Simulation summary

| formula | symmetry | case | experiment | functional | remark | result |
|---|---|---|---|---|---|---|
| Lu2S3 (lutetium sulfide) | Pnma | - | - | r2SCAN+D3(BJ) | doubtful: it includes the strain energy of another functional's geometry | enthalpy of formation -2.38 eV/atom |
| MgTe7Zn6 | R3m | - | - | PET-OMat-S (machine-learned potential) | - | enthalpy of formation -0.53 eV/atom |
| GaIr3La4 | Pmm2 | at 3 GPa | - | DFT (PBEsol) | - | V/N 23.2 Å^3/atom |
| WN | I41md | - | - | HSE06 hybrid DFT | - | calculated bandgap energy 0.00 eV |
| AgGaHg2Te4 | I-42m | -0.75% (001) biaxial strain | - | PET-OMat-S (machine-learned potential) | - | V/N 34.1 Å^3/atom |
| ordered Cs0.5Na0.5O4Br0.5Cl0.5 | R3m | - | - | GW (G0W0@PBEsol) | - | threshold energy for strong absorption (10 per micrometer) 8.869 eV; optical reflectivity at a wavelength of 589 nm 4.526 %; refractive index at a wavelength of 589 nm 1.540; extinction coefficient κ (λ = 589 nm) 0.000; refractive index at a wavelength of 193 nm 1.644; extinction coefficient κ (λ = 193 nm) 0.000 |
| Mo2TiSiC4 | P3m1 | - | - | SCAN | - | enthalpy of formation 0.15 eV/atom |
| MoAu | Pm-3m | - | - | DFT (PBEsol) | - | density of states N(E) averaged over approximately EF ± 0.2 eV 1.563 states/eV per atom; mean Fermi velocity ⟨vF⟩ 3.457 10⁵ m/s |
| ordered BeSnP1.5As0.5 | C2 | - | - | HSE06 hybrid DFT | - | electron effective mass m* 0.33 m_0 |
| CaGe2O5 | P-1 | +2% biaxial strain in the (010) plane | - | HSE06 hybrid DFT | - | calculated minimum direct band gap 4.304 eV; E_strain 7.563 meV/atom; avg. in-plane stress (+ = tension) 5.497 GPa |
| C40 titanium disilicide | P6_222 | at 1.5 GPa | TiSi2 (P6422): a = 4.69, c = 6.49 Å (film, Bragg-Brentano X-ray diffraction); TiSi2 (orthorhombic, Fddd) at ambient pressure: density 3.9 g/cm³ | r2SCAN meta-GGA | - | cell parameter a 4.689 Å; cell length c 6.544 Å; crystal density 4.160 g/cm3; mean nearest-neighbor separation 2.557 Å; d_min(Ti–first shell) 2.578 Å; longest Ti–neighbour distance in the first coordination sphere 2.748 Å |
| CoSnV2 | Immm | using the V2CoGa cell parameters | - | r2SCAN meta-GGA | - | mean nearest-neighbor separation 2.476 Å; average Sn-site bond length (14 nearest neighbors) 2.693 Å |
| PtNi6Cu | P4/mmm | - | - | r2SCAN meta-GGA | - | elastic tensor component C13 173.8 GPa; elastic tensor component C33 283.0 GPa; elastic tensor component C44 133.4 GPa; largest atomic spin magnetic moment 0.774 Bohr magnetons; Poisson's ratio (Hill) 0.303; isotropic aggregate VP 5.525 km/s |
| gamma-cesium lead iodide | Pnma | +1.5% biaxial (001) strain at constant perpendicular cell length | - | DFT-LDA | - | calculated bandgap energy 2.37 eV |
| BaCuGa3 | I4mm | +2.4% biaxial (001) strain at constant perpendicular cell length | - | r2SCAN meta-GGA | - | mean nearest-neighbor separation 2.761 Å; d_min(Cu–first shell) 2.570 Å; longest Cu–neighbour distance in the first coordination sphere 2.671 Å |
| BCW4 | P2/c | -0.75% (100) biaxial strain | - | DFT (PBEsol) | - | V/N 12.5 Å^3/atom |
| LaRuCrSi2 | I-4m2 | - | - | r2SCAN meta-GGA | - | crystal density 6.420 g/cm3; mean nearest-neighbor separation 2.587 Å; cell parameter a 4.165 Å; cell length c 10.38 Å; average Cr-site bond length (4 nearest neighbors) 2.423 Å |
| CaFeN3 | Cmcm | - | - | DFT-LDA | doubtful: it includes the strain energy of another functional's geometry | enthalpy of formation -0.76 eV/atom |
| ordered Mg0.5Hg0.5S0.75Te0.25 | Pmmm | - | - | HSE06 hybrid DFT | - | calculated bandgap energy 0.00 eV |
| BaSn2O3 | C2/c | at 2 GPa | - | MS1 | - | median optical excitation energy 4.653 eV |
| H4PdSr2 | I4/mmm | using the Ca2PdH4 cell parameters | - | PET-MAD-S 1.6 (machine-learned potential) | - | elastic tensor component C44 28.70 GPa; Poisson's ratio (Hill) 0.309; isotropic aggregate VP 4.648 km/s; shear sound speed (polycrystalline) 2.442 km/s; Debye temperature from elastic constants 351.5 K |
| VRuGa | P63/mmc | on the lattice of VNiGa | - | PET-OMat-S (machine-learned potential) | - | elastic tensor component C44 5.48 GPa; Poisson's ratio (Hill) 0.433; isotropic aggregate VP 5.990 km/s; shear sound speed (polycrystalline) 2.058 km/s; Debye temperature from elastic constants 297.9 K |
| OSc6 | P-31m | -2.4% (0001) biaxial strain | - | r2SCAN meta-GGA | - | calculated bandgap energy 0.00 eV |
| GeMoTi | Pnma | [010] axis strained uniaxially by -1% | - | PET-OMat-S (machine-learned potential) | - | V/N 15.9 Å^3/atom |